DFT results

- cubic zinc(II) selenide: HSEsol theoretical bandgap 2.4 eV; vs lab value: band gap 2.7 eV (p-type)
- D019 yttrium trialuminide (No. 194), (0001) slab, 4.6 Å thin film: r2SCAN meta-GGA theoretical bandgap 0.0 eV
- carobbiite (potassium fluoride): HSE06@PBE theoretical bandgap 8.4 eV; vs lab value: band gap 10.8 eV
- cubic aluminum antimonide, (110) slab, 13.2 Å thin film: DFT-LDA theoretical bandgap 0.7 eV; vs lab value: bulk AlSb (F-43m): band gap 1.6 eV (300 K)
- Hg2SeTe (No. 156), (11-20) slab, 6.9 Å thin film: WC theoretical bandgap 1.1 eV
- AlCu3In2O6 (No. 12): r2SCAN+rVV10 theoretical bandgap 1.0 eV
- Pb2Rh (No. 140), (101) slab, 6.6 Å thin film: DFT (PBE) theoretical bandgap 0.0 eV; vs lab value: bulk Pb2Rh (C16, I4/mcm): band gap 0 eV (a metal, no gap)
- alpha-ferrous sulphate: HSE06 hybrid DFT theoretical bandgap 3.9 eV
- Ge4Se3Te (No. 36), free-standing 2D crystal, thickness of 2 layers: HSE06@PBE theoretical bandgap 1.0 eV
- titanium disilicide (No. 71), (010) slab, 11.9 Å thin film: DFT (PBE) theoretical bandgap 0.0 eV; vs lab value: bulk TiSi2 (Fddd): band gap 0 eV (a metal, no gap)
- NbSi4W, film with its surfaces parallel to the (100) planes, film thickness ca. 8 Å, Miller indices {001} referred to the underlying tetragonal lattice: r2SCAN meta-GGA theoretical bandgap 0.0 eV
- MgO4Zn3 (No. 6): HSE06@PBE theoretical bandgap 3.1 eV; vs lab value: MgO4Zn3 (alloy, P63mc): band gap 3.83 eV (film, optical absorption)